First-principles data

Q: What does DFT-r2SCAN give for Al4P2AsSb (R3m) (remark: doubtful)?
A: The lattice thermal conductivity along the c axis at 300 K is 18.91 W/(m K).

In the lab, ZnSe (F-43m) shows a thermal conductivity of 18 W/(m K) (polycrystal, CVD).
Q: What does DFT-r2SCAN give for wurtzite ZnSe (remark: doubtful: two programs disagree under PBEsol)?
A: The lattice thermal conductivity along the c axis at 300 K is 18.39 W/(m K).

Task: estimate the DFT-PBEsol result for GaAl2AsSb2 (P3m1) (remark: doubtful).
Answer: lattice thermal conductivity along the c axis at 300 K 10.87 W/(m K)

Q: What does rev-vdW-DF2 give for Si2Cl (R-3m) (remark: doubtful: two programs disagree under rev-vdW-DF2)?
A: The lattice thermal conductivity along the c axis at 300 K is 0.943 W/(m K).

When CuInTe2 (I-42d) is measured, the thermal conductivity is 4.9 W/(m K) (chalcopyrite, 300 K).
Q: What does DFT-PBEsol give for chalcopyrite CuInTe2 (remark: doubtful)?
A: The lattice thermal conductivity along the c axis at 300 K is 8.272 W/(m K).

When SnS2 (P-3m1) is measured, the thermal conductivity is 3.45 W/(m K) (nanostructure, 16 nm, in the basal plane, 295 K, microfabricated thermoelectric measurement platform).
Task: estimate the rev-vdW-DF2 result for 2H-SnS2 (P-3m1) (-3% uniaxial strain along [1-100]) (remark: doubtful: two programs disagree under rev-vdW-DF2).
Answer: lattice thermal conductivity along the c axis at 300 K 2.555 W/(m K)

Task: estimate the DFT-PBEsol result for Ga2AlAs3 (I-4m2) (remark: doubtful: two programs disagree under PBEsol).
Answer: lattice thermal conductivity along the c axis at 300 K 25.55 W/(m K)

As measured, Cu3SbS4 (I-42m) has a thermal conductivity of 3.4 W/(m K) (polycrystal, 98% dense, 300 K, laser flash).
Task: estimate the DFT-r2SCAN result for famatinite Cu3SbS4 (I-42m) (remark: doubtful).
Answer: lattice thermal conductivity along the c axis at 300 K 5.746 W/(m K)

Q: What does DFT-PBEsol give for ordered GaP0.8Sb0.2 (R3m) (remark: doubtful)?
A: The lattice thermal conductivity along the c axis at 300 K is 11.49 W/(m K).

Task: estimate the DFT-PBEsol result for AlBN2 (P-4m2) (remark: doubtful).
Answer: lattice thermal conductivity along the c axis at 300 K 98.34 W/(m K)

Q: What does DFT-PBEsol give for Zn3WN4 (I-42m) (remark: doubtful: two programs disagree under PBEsol)?
A: The lattice thermal conductivity along the c axis at 300 K is 42.22 W/(m K).

Q: What does DFT-PBEsol give for GeSi5 (P3m1) (at 1.5 GPa) (remark: doubtful: two programs disagree under PBEsol)?
A: The lattice thermal conductivity along the c axis at 300 K is 46.91 W/(m K).

Task: estimate the DFT-r2SCAN result for Ga2Al2PBi3 (P3m1) (remark: doubtful).
Answer: lattice thermal conductivity along the c axis at 300 K 6.115 W/(m K)

Task: estimate the DFT-r2SCAN result for SrAl2TiO6 (R-3) (remark: doubtful).
Answer: lattice thermal conductivity along the c axis at 300 K 4.874 W/(m K)

Task: estimate the rVV10 result for CdI2-type HfS2 (+4.5% shear strain between [1-100] and [11-20]) (remark: doubtful).
Answer: lattice thermal conductivity along the c axis at 300 K 3.008 W/(m K)

Experimentally, WS2 (P63/mmc) has a thermal conductivity of 2.9 W/(m K) (along c, 295 K, frequency-domain thermoreflectance).
Task: estimate the rev-vdW-DF2 result for rhombohedral WS2 (remark: doubtful: two programs disagree under rev-vdW-DF2).
Answer: lattice thermal conductivity along the c axis at 300 K 3.183 W/(m K)

Task: estimate the r2SCAN+D3(BJ) result for BS (P-3m1) (remark: doubtful: two programs disagree under rev-vdW-DF2).
Answer: lattice thermal conductivity along the c axis at 300 K 6.438 W/(m K)

Q: What does DFT-PBEsol give for ZnCdHg2Te4 (P-42m) (remark: doubtful)?
A: The lattice thermal conductivity along the c axis at 300 K is 1.552 W/(m K).

Q: What does DFT-r2SCAN give for RbNaO (R-3m) (remark: doubtful: two programs disagree under PBEsol)?
A: The lattice thermal conductivity along the c axis at 300 K is 0.405 W/(m K).

Q: What does DFT-PBEsol give for zircon-type BTaO4 (remark: doubtful)?
A: The lattice thermal conductivity along the c axis at 300 K is 53.97 W/(m K).

Q: What does DFT-r2SCAN give for AlB2As3 (I-4m2) (at 2.5 GPa) (remark: doubtful: two programs disagree under PBEsol)?
A: The lattice thermal conductivity along the c axis at 300 K is 70.00 W/(m K).

Q: What does DFT-PBEsol give for MgCdSe2 (R3m) (remark: doubtful)?
A: The lattice thermal conductivity along the c axis at 300 K is 5.797 W/(m K).

Task: estimate the DFT-r2SCAN result for SrNbNO2 (I4cm) (remark: doubtful).
Answer: lattice thermal conductivity along the c axis at 300 K 5.037 W/(m K)

Q: What does DFT-PBEsol give for ordered Mg0.5Zn0.5O (P4/nmm) (remark: doubtful: two programs disagree under PBEsol)?
A: The lattice thermal conductivity along the c axis at 300 K is 10.33 W/(m K).